LDA+SOC run on ordered Sn₀.₂₅Si₀.₂₅Ge₀.₅ (space group P3m1, no. 156), +1.5% uniaxial strain along [11-20] finished: density of states within about 0.2 eV of the Fermi level = 0.066 states/eV per atom
GW (G0W0 from PBE) run on ordered Ge₀.₂₅Si₀.₇₅ (space group P2₁/m, no. 11), at 1.5 GPa finished: calculated smallest direct gap = 0.747 eV
PBEsol run on GeSi3O8 (space group C2), -1% uniaxial strain along [001] finished: lattice constant a = 7.112 Å, lattice constant b = 7.106 Å, lattice constant c = 6.940 Å, density = 2.698 g/cm³, mean distance to the nearest neighbour = 1.634 Å, shortest distance from O to its first shell of neighbours = 1.619 Å
r2SCAN run on ordered Ta₀.₅Nb₀.₅N (space group Imm2, no. 44) finished: bulk modulus = 344 GPa
PBEsol run on ordered Zr₀.₅Ti₀.₅O₂ (space group I4̄m2, no. 119), on the lattice of HfZrO4 (remark: without LO-TO splitting) finished: highest zone-center phonon frequency = 563 cm-1; vs measured: unstrained Zr0.5Ti0.5O2 (zirconium titanate, Zr/Ti disordered, Pbcn): highest zone-centre phonon = 790 cm⁻¹ (powder, Raman spectroscopy)
GW (G0W0 from PBE) run on ordered AlP₀.₇₅As₀.₂₅ (space group I4̄2m, no. 121) (remark: doubtful: the step to a band edge, which was taken from another method's bands, may not hold here) finished: calculated band gap = 2.15 eV
PBE run on HfO2 (space group P42/nmc), +2% biaxial strain in the (001) plane, other dimensions held finished: calculated smallest direct gap = 4.540 eV; vs measured: unstrained HfO2 (monoclinic, P21/c): smallest direct gap = 5.61 eV (powder, 300 K, diffuse reflectance)
r2SCAN+rVV10 run on goethite (HFeO₂), spins alternating (010) planes (remark: doubtful: it includes the strain energy of another functional's geometry) finished: energy relative to the ferromagnetic start = -274.8 meV per Fe atom
PET-OMat-S (machine-learned potential) run on CaTlGaN₂ (space group Cm, no. 8) finished: formation energy = -0.20 eV/atom
r2SCAN run on LiFeSnO₄ (space group Imma, no. 74) finished: net magnetic moment = 0.00 μB/atom
PET-MAD-S 1.6 (machine-learned potential) run on ordered Cd₀.₂Zn₀.₈S (space group R3m, no. 160), +2.25% uniaxial strain along [0001] finished: volume = 20.9 Å³/atom
PBEsol run on YBCO (YBa2Cu3O7) finished: volume = 13.1 Å³/atom; vs measured: volume = 13.33 Å³/atom (diffraction)
GW (G0W0 from PBEsol) run on Zr₂Co₂AsSb (space group R3m, no. 160) finished: calculated smallest direct gap = 1.378 eV
PET-OMat-S (machine-learned potential) run on Cr4GaInC2 (space group P-6m2) finished: shear modulus (Hill average) = 90.97 GPa, Young's modulus (Hill average) = 224.2 GPa, elastic constant C11 = 248.2 GPa, elastic constant C12 = 66.06 GPa, elastic constant C13 = 93.25 GPa, elastic constant C33 = 257.6 GPa
PBEsol run on Cu2GaAlO4 (space group P-3m1) finished: elastic constant C33 = 545.5 GPa, elastic constant C44 = 34.24 GPa, Poisson's ratio (Hill average) = 0.320, longitudinal speed of sound in a polycrystal = 6.859 km/s, transverse speed of sound in a polycrystal = 3.528 km/s, elastic Debye temperature = 539.0 K
r2SCAN run on MnFe₂CoB₂ (space group Cm, no. 8), +1.6% biaxial strain in the (001) plane, other dimensions held finished: density of states within about 0.2 eV of the Fermi level = 0.475 states/eV per atom, spin polarisation near the Fermi level = -53.61 %, largest spin moment on one atom = 2.873 μB
LDA run on LuY (space group P6̄m2, no. 187) finished: volume = 28.2 Å³/atom
PBEsol run on rutile TaO₂ finished: density of states within about 0.2 eV of the Fermi level = 0.391 states/eV per atom
r2SCAN run on ordered Mg₃Sb₁.₅As₀.₅ (space group R3̄m, no. 166), at 2 GPa finished: change in volume = -3.929 %
PBE run on AgBiO₂ (space group C2/m, no. 12) (remark: doubtful: it includes the strain energy of another functional's geometry) finished: formation energy = -0.72 eV/atom
PBE run on PbRu3O8 (space group Cmmm), -1.5% biaxial strain in the (001) plane finished: lattice constant a = 6.457 Å, lattice constant b = 6.568 Å, lattice constant c = 6.479 Å, density = 7.716 g/cm³, mean distance to the nearest neighbour = 1.971 Å, shortest distance from Ru to its first shell of neighbours = 1.917 Å
PBEsol run on GeZrO4 (space group P-4m2) finished: calculated band gap = 1.05 eV
PBEsol run on Si₂GeN₄ (space group P1, no. 1) finished: static dielectric constant = 8.7
PBEsol run on WMoGe₂Si₂ (space group Cm, no. 8), -1.2% biaxial strain in the (010) plane finished: density of states within about 0.2 eV of the Fermi level = 0.128 states/eV per atom, energy relative to the unstrained cell = 6.066 meV/atom, mean in-plane stress, positive in tension = -5.796 GPa
PBEsol run on RbKSn₂O₃ (space group R3̄m, no. 166), +1% biaxial strain in the (0001) plane finished: strain normal to the (0001) plane = -0.200 %
PBE run on TlGaSeTe (space group Fmmm), -2% uniaxial strain along [100] finished: longest distance from Tl to its first shell of neighbours = 3.583 Å, mean transverse strain = 0.504 %
PET-MAD-S 1.6 (machine-learned potential) run on Al5Sb3As2 (space group I-4m2) (remark: without LO-TO splitting) finished: highest zone-center phonon frequency = 358 cm-1
r2SCAN run on CoNiSnSi (space group P4mm), -1.5% biaxial strain in the (001) plane, other dimensions held finished: mean Fermi velocity = 3.635 10⁵ m/s, energy relative to the unstrained cell = 6.973 meV/atom, mean in-plane stress, positive in tension = -5.372 GPa
MACE-MPA-0 (machine-learned potential) run on CuAl₅ (space group P3̄m1, no. 164), -3% uniaxial strain along [0001] finished: lowest optical phonon at the zone centre (negative if imaginary) = 19.78 cm⁻¹
PBE run on Si₇C₃ (space group Imm2, no. 44), at 16 GPa finished: calculated band gap = 0.00 eV
PBEsol run on LaYAl₂S₆ (space group R32, no. 155), +2.4% biaxial strain in the (0001) plane finished: lattice constant a = 6.834 Å, lattice constant c = 14.79 Å, density = 3.948 g/cm³, mean distance to the nearest neighbour = 2.483 Å, shortest distance from Y to its first shell of neighbours = 2.721 Å, longest distance from Y to its first shell of neighbours = 2.721 Å
LDA run on SnHg3Se3Te (space group P4mm) finished: formation energy = -0.19 eV/atom